Crystal, Space group, Method, Remark, Cell volume per atom [Å3/atom], experiment
orthorhombic FrHO, Cmc21, r²SCAN+D3(BJ)-ATM, -, 20, -
tetragonal Ni2Hf2Mg, P4/mbm, DFT-PBEsol, -, 16, -
tetragonal GeSiC, I41md, PET-OMat-S (machine-learned potential), -, 14, -
tetragonal vanadium dioxide, I4/m, DFT-PBEsol, -, 12, VO2 (P21/c): volume = 9.84 Å³/atom (diffraction)
orthorhombic InPtCuCe2, Pmc21, PET-OMat-S (machine-learned potential), -, 23, -
Cu3Al3SiSe8, P-4, PET-OMat-S (machine-learned potential), -, 23, -
triclinic Al4Mg4CaSrN8, P1, DFT-r2SCAN, -, 12, -
monoclinic BiNa2Rb4As, C2/m, DFT-r2SCAN, -, 40, -
tetragonal SnAg3Ba, I4mm, PET-MAD-S 1.6 (machine-learned potential), -, 26, -
HfTiAsP, P-3m1, PET-MAD-S 1.6 (machine-learned potential), -, 17, -
trigonal Zn2HgS3, P3m1, DFT-r2SCAN, -, 22, -
cubic FeLaBa2O6, Fm-3m, WC, not the ground state, 15, -
monoclinic Ti2Mo2HfS5Se5, Cm, rVV10, -, 21, -
hexagonal Fe5Eu, P6/mmm, MACE-MPA-0 (machine-learned potential), -, 15, -
Cd2Hg3Se2TeS2, Pm, Stillinger-Weber (force field), -, 28, -
Zr2V3Ir, R-3m, optB88-vdW, -, 17, -
tetragonal Ga2CuTe4, P-42m, MACE-MPA-0 (machine-learned potential), -, 30, -
orthorhombic ordered Mg0.25Cd0.75O, Pmmm, MS-B86bl, -, 13, -
Cu2Ga2SeTe3, Cm, MACE-MPA-0 (machine-learned potential), -, 27, -
monoclinic Ni10CoFe, C2/m, DFT-PBEsol, -, 10, -
rhombohedral RhCaSb2, R3m, DFT-PBEsol, -, 24, -
tetragonal U2N2Te, I4/mmm, MACE-MPA-0 (machine-learned potential), -, 19, volume = 19.73 Å³/atom (diffraction)
rhombohedral IrSc3O, R-3c, DFT-PBEsol, -, 16, -
cubic Sn4Tl4Ca4LiNa3, P-43m, DFT-HSE06, -, 28, -